With DFT-PBEsol, we obtain for Mo₃RuSi₈ (space group Cmmm) (+2% uniaxial strain along [010]) a density of states N(E) averaged over approximately E_F ± 0.4 eV of 0.366 states/eV per atom, a strain energy of 6.655 meV per atom and a tension-positive uniaxial stress of 7.184 GPa.

With DFT-PBEsol, we obtain for lithium tantalate (space group P4/mbm) a unit cell dimension a of 5.373 angstrom, a length of lattice vector c of 3.919 angstrom, a D_calc of 6.924 g/cm³ and an average nearest-neighbor distance ⟨d_NN⟩ of 2.051 angstrom. When LiTaO3 (trigonal (3m), R3c) is measured, the density is 7.46 g/cm³ (single crystal).

Calculations on WMoN2 (space group Pmm2) with DFT-PBE yield a largest N–ligand distance in the first coordination shell of 2.238 angstrom.

Calculations on platinum diarsenide (space group C2/c) with DFT (LDA) yield a D_calc of 9.925 g/cm³, an average nearest-neighbor distance ⟨d_NN⟩ of 2.410 angstrom, a unit cell dimension a of 7.136 angstrom, a unit-cell parameter b of 6.154 angstrom, a length of lattice vector c of 6.138 angstrom and a β (conventional cell) of 121.1 °. As measured, PtAs2 (sperrylite, Pa-3) has a density of 10.5 g/cm³ (mineral specific gravity).

Calculations on Ga₄TeSe₃ (space group P3m1) with PET-OMat-S+D3(BJ) (machine-learned potential) yield an atomic volume of 26 Å3/atom.

With DFT (LDA), we obtain for Zn₃CdSeTe₃ (space group P3m1) (remark: doubtful: the gap is so narrow that the bands may be crossed or inverted) a calculated band gap E_g of 0.1 eV.

Calculations on Sn₂InKO₆ (space group P4/mmm) with MACE-MPA-0 (machine-learned potential) (remark: without LO-TO splitting) yield a highest optical phonon frequency at Γ of 715 cm-1.

Calculations on HfZrN₂ (space group Pmmn) with DFT (LDA) yield a calculated band gap E_g of 0.0 eV.

Calculations on TiZr₄HfN₆ (space group Cm) (-2.4% biaxial strain in the (100) plane) with DFT-PBEsol yield a density of states N(E) averaged over approximately E_F ± 0.4 eV of 0.293 states/eV per atom.

Calculations on Zr₂Pb₄Sb₂O₁₃ (space group Imm2) (at 3 GPa) with DFT (r2SCAN) yield a unit cell dimension a of 7.499 angstrom, a unit-cell parameter b of 7.522 angstrom, a length of lattice vector c of 10.62 angstrom, a D_calc of 8.106 g/cm³, an average nearest-neighbor distance ⟨d_NN⟩ of 2.068 angstrom and a shortest center-to-vertex distance in the Zr coordination polyhedron of 2.051 angstrom.

With DFT-PBE, we obtain for In₄Co₂Sc₅ (space group Pbam) a calculated lowest unoccupied minus highest occupied band energy on the Brillouin-zone sampling grid (can exceed the band gap, 0 if smaller than 0.1 eV) of 0.00 eV.

With WC, we obtain for CuNi (space group Cmmm) (at 9 GPa) an atomic volume of 10 Å3/atom.

Calculations on Cd₂AsI (space group P3m1) with r²SCAN+rVV10 yield an elastic stiffness constant C33 of 38.57 GPa, an elastic stiffness constant C44 of 3.20 GPa and a Hill-averaged Poisson ratio of 0.368.

Calculations on AlIn₂YN₄ (space group P2/m) with GW (G0W0@PBEsol) yield a calculated minimum vertical band gap of 1.553 eV.

With DFT-PBEsol, we obtain for HZO (space group P4̄m2) (+1.5% biaxial strain in the (100) plane) a calculated band gap E_g of 4.2 eV.

Calculations on a sheet of Sb2STe2 (+2.4% biaxial strain in its plane) with PET-OMAD-S (machine-learned potential) yield a strain energy of 4.487 meV per atom and an average in-plane stress σ_2D (+ tensile, − compressive) of 0.935 N/m.

Calculations on PbCsBrCl₂ perovskite (space group P4/mmm) (-3% biaxial strain in the (100) plane) with DFT-PBEsol yield an atomic volume of 35 Å3/atom.

Calculations on WMoSe3Te (space group P3m1) (+1.6% biaxial strain in the (0001) plane) with HSE06@PBE yield a calculated band gap E_g of 1.0 eV.

Calculations on defect chalcopyrite cadmium gallium selenide (space group I4̄) (-0.75% biaxial strain in the (110) plane) with DFT (r2SCAN) yield an electron effective mass of 0.17 mₑ. In experiments on unstrained CdGa2Se4 (I-4), the electron mass is 0.14 m_e (single crystal, 13 K, analysis of measured exciton spectra).

Calculations on ReWTe₄ (space group P6̄m2) with rev-vdW-DF2 yield a density of states N(E) averaged over approximately E_F ± 0.2 eV of 0.616 states/eV per atom.

With DFT-PBE, we obtain for MgZn2-type Ru₂Zr (at 4.5 GPa) a density of states N(E) averaged over approximately E_F ± 0.4 eV of 1.028 states/eV per atom.

With rSCAN, we obtain for Ti₂N₂O (space group Cmc2₁) (-1% biaxial strain in the (100) plane) an atomic volume of 16 Å3/atom.

Calculations on Sn₃GeO₈ (space group C2/m) with DFT-PBE yield a calculated minimum vertical band gap of 0.780 eV.

Calculations on indium(III) nitride (+1.5% uniaxial strain along [0001]) with PET-OMat-S (machine-learned potential) yield a strain energy of 1.730 meV per atom and a tension-positive uniaxial stress of 2.433 GPa.